Calculated properties

CaCr$_3$O$_7$ [#59]
functional: PBE+U
formation energy: -2.15 eV/atom

BaPbTi2O6 [P4/mmm]
functional: MACE-MPA-0 (machine-learned potential)
formation energy: -2.83 eV/atom

Fe2PtCo [Pmm2]
functional: PBEsol
formation energy: -0.07 eV/atom

RuIr2NbO8 [Cmm2]
functional: optB88-vdW
remark: doubtful: it includes the strain energy of another functional's geometry
formation energy: -1.63 eV/atom

In2GaAlP4 [P3m1]
functional: PBEsol
formation energy: -0.31 eV/atom

GeSc2Te4 [Cmme]
functional: TPSS
remark: doubtful: it includes the strain energy of another functional's geometry
formation energy: -0.85 eV/atom

SrMn2Sn2O7 [Cmcm]
functional: PBE+U
formation energy: -2.16 eV/atom

CaMg$_2$Bi$_2$ [#164]
functional: SevenNet-l3i5 (machine-learned potential)
formation energy: -0.52 eV/atom

Nb$_3$Co$_8$NiGa$_4$ [#221]
functional: PBE
formation energy: -0.24 eV/atom

CdZnO$_2$ [#26]
functional: MACE-MPA-0 (machine-learned potential)
formation energy: -1.35 eV/atom

Mg2Cd3S4Se [R3m]
functional: SevenNet-0 (machine-learned potential)
formation energy: -0.92 eV/atom

MgMo$_4$Al [#12]
functional: PET-OMat-S (machine-learned potential)
formation energy: 0.07 eV/atom

ZnCd$_2$S$_2$Se [#156]
functional: PBE
formation energy: -0.66 eV/atom

MgCd$_2$ZnS$_4$ [#156], P3m1 site ordering, fraction of unlike pairs = 20%
functional: PBEsol
formation energy: -0.86 eV/atom

AlScSe2Te [R3m]
functional: LDA
remark: doubtful: it includes the strain energy of another functional's geometry
formation energy: -1.13 eV/atom

In$_5$AlN$_4$P$_2$ [#8]
functional: PBE
formation energy: -0.06 eV/atom

lutetium orthophosphate (LuPO$_4$) [#180]
functional: MACE-MPA-0 (machine-learned potential)
formation energy: -3.17 eV/atom
experiment: LuPO4 (I41/amd): formation enthalpy -1956 kJ/mol, or -3.378 eV/atom (powder, 298.15 K, oxide-melt solution calorimetry)

In3Cu5O4 [C2]
functional: r²SCAN
formation energy: -0.53 eV/atom

SrCaMn$_2$O$_5$ [#47]
functional: PBE
remark: doubtful: it includes the strain energy of another functional's geometry
formation energy: -2.15 eV/atom

CsKClI [#160]
functional: LDA
formation energy: -1.95 eV/atom

TaSbO5 [Pm]
functional: PBEsol
remark: doubtful: it includes the strain energy of another functional's geometry
formation energy: -2.06 eV/atom

MoN [I4/mmm]
functional: PBE
remark: doubtful: it includes the strain energy of another functional's geometry
formation energy: -0.14 eV/atom
experiment: MoN (phase not stated): formation enthalpy -70 kJ/mol

zirconium(I) chloride (ZrCl) [#186]
functional: LDA
formation energy: -1.13 eV/atom
experiment: ZrCl (R-3m): formation enthalpy -63 kcal/mol (single crystal, 298.15 K)

MgInAlO$_4$ [#74]
functional: SevenNet-0+D3(BJ) (machine-learned potential)
formation energy: -2.47 eV/atom

TiNbSi$_2$ [#71]
functional: optB88-vdW
remark: doubtful: it includes the strain energy of another functional's geometry
formation energy: -0.38 eV/atom

LiWO$_3$ [#167]
functional: PBEsol
formation energy: -2.18 eV/atom

B$_4$N$_3$P [#25]
functional: PBE+D3(BJ)
formation energy: -0.52 eV/atom

HfMoO$_5$ [#8], Cm site ordering, fraction of unlike pairs = 71%
functional: r²SCAN
formation energy: -2.71 eV/atom

Hf$_2$ZrCN$_2$ [#44]
functional: PET-OMAD-S (machine-learned potential)
formation energy: -1.69 eV/atom

In$_4$Ga$_4$As$_7$Sb [#38]
functional: PET-OMat-S (machine-learned potential)
formation energy: -0.24 eV/atom

Ti$_4$CN$_3$ [#164]
functional: PBEsol
formation energy: -1.62 eV/atom

TiNbGe$_2$ [#65]
functional: PBE
formation energy: -0.34 eV/atom